Computed values

Compound & Space group & observed & Theory & Remark & Heat of formation [eV per atom] \\
\hline
MnTe$_2$ & P6$_3$/mmc, hexagonal & MnTe2 (Pa-3): formation enthalpy = -125.6 kJ/mol & vdW-DF2 & not the ground state & -0.10 \\
TiPt$_3$S$_3$Se$_5$ & Pm, monoclinic & - & LDA & doubtful: it includes the strain energy of another functional's geometry & -0.60 \\
AuSn$_2$ & R$\bar{3}$m, rhombohedral & AuSn2 (Pbca): formation enthalpy = -42.61 kJ/mol, or -0.1472 eV/atom (solution calorimetry) & MS2 & doubtful: it includes the strain energy of another functional's geometry & -0.16 \\
Na$_2$HgSiSe$_4$ & I$\bar{4}$2m, tetragonal & - & LDA & - & -0.62 \\
LiScAuGa & F$\bar{4}$3m, cubic & - & LDA & - & -0.74 \\
Sc2HfRu2 & P-3m1 & - & RPA@r²SCAN & - & -0.36 \\
Ba$_2$MgS$_2$Cl$_2$ & I4/mmm, tetragonal & - & MS1 & - & -2.23 \\
HfVTi2N4 & Pmm2 & - & optB86b-vdW & - & -1.68 \\
CsKBe2Br6 & Cm & - & r2SCAN & - & -1.64 \\
PdAu$_5$ & Cmmm, orthorhombic & - & LDA & doubtful: it includes the strain energy of another functional's geometry & -0.03 \\
SrY$_2$F$_8$ & C2/m, monoclinic & - & SCAN & doubtful: it includes the strain energy of another functional's geometry & -4.43 \\
Heusler Co$_2$MnTi & Fm$\bar{3}$m, cubic & - & r2SCAN & doubtful & -0.41 \\
Cu2HgSnSe3Te & Cm & - & PET-OMAD-S (machine-learned potential) & - & -0.21 \\
RuNi$_3$Ge$_2$ & P4mm, tetragonal & - & LDA & - & -0.25 \\
Cd5HgSe6 & P3m1 & - & r2SCAN & - & -0.68 \\
LiZrIrGe & F$\bar{4}$3m, cubic & - & PBEsol & - & -0.78 \\